[HSE06] triclinic C10H16O5 (P-1): computed minimum direct energy gap = 5.88 eV, computed E_g (with SOC) = 5.81 eV
[r²SCAN+U] tetragonal RbCeTa2O7 (P4/mmm): computed minimum direct energy gap = 1.27 eV, computed E_g (with SOC) = 1.20 eV
[r²SCAN+rVV10] cubic Fr2ZrBr6 (Fm-3m): computed minimum direct energy gap = 3.16 eV, computed E_g (with SOC) = 3.05 eV, computed smallest direct gap including spin–orbit coupling (SOC) = 3.10 eV
[HSE06] monoclinic CdGa2I2Br2 (C2/m): computed minimum direct energy gap = 2.84 eV, computed E_g (with SOC) = 2.49 eV, computed smallest direct gap including spin–orbit coupling (SOC) = 2.78 eV
[r²SCAN+rVV10] monoclinic CsMnSe2 (C2/c): computed minimum direct energy gap = 0.54 eV
[HSE06] Cs2Rb2HgP2 (R-3m): computed minimum direct energy gap = 1.75 eV, computed E_g (with SOC) = 1.51 eV, computed smallest direct gap including spin–orbit coupling (SOC) = 1.72 eV
[r²SCAN+rVV10] orthorhombic BaHgSnS4 (Pnn2): computed minimum direct energy gap = 2.35 eV, computed E_g (with SOC) = 2.34 eV; vs expt.: BaHgSnS4 (Ama2): band gap = 2.77 eV (powder); BaHgSnS4 (β, orthorhombic): band gap = 2.77 eV
[HSE06] NH4PO2F2 (Pnma): computed minimum direct energy gap = 7.47 eV, computed E_g (with SOC) = 7.40 eV
[HSE06] CaBi6V4O20 (P-1): computed minimum direct energy gap = 4.09 eV, computed E_g (with SOC) = 3.77 eV, computed smallest direct gap including spin–orbit coupling (SOC) = 3.83 eV
[r²SCAN+rVV10] triclinic Tl4GeSiS6 (P1): computed minimum direct energy gap = 2.13 eV, computed E_g (with SOC) = 1.85 eV
[HSE06] tetragonal LaCeO2I2 (P4mm): computed minimum direct energy gap = 3.51 eV
[HSE06] orthorhombic Bi2TeS5 (Cmcm): computed minimum direct energy gap = 0.77 eV, computed E_g (with SOC) = 0.61 eV, computed smallest direct gap including spin–orbit coupling (SOC) = 0.71 eV
[HSE06] RbTlO2 (R-3m): computed minimum direct energy gap = 2.16 eV, computed E_g (with SOC) = 2.02 eV, computed smallest direct gap including spin–orbit coupling (SOC) = 2.12 eV
[HSE06] hexagonal Na3GdMn3O3(AsO4)3 (P63/m): computed minimum direct energy gap = 3.14 eV
[HSE06] monoclinic YPS4 (C2/m): computed minimum direct energy gap = 2.68 eV, computed E_g (with SOC) = 2.61 eV
[HSE06] Cs2Tl3Cl5 (C2/m): computed minimum direct energy gap = 3.73 eV, computed E_g (with SOC) = 3.57 eV, computed smallest direct gap including spin–orbit coupling (SOC) = 3.57 eV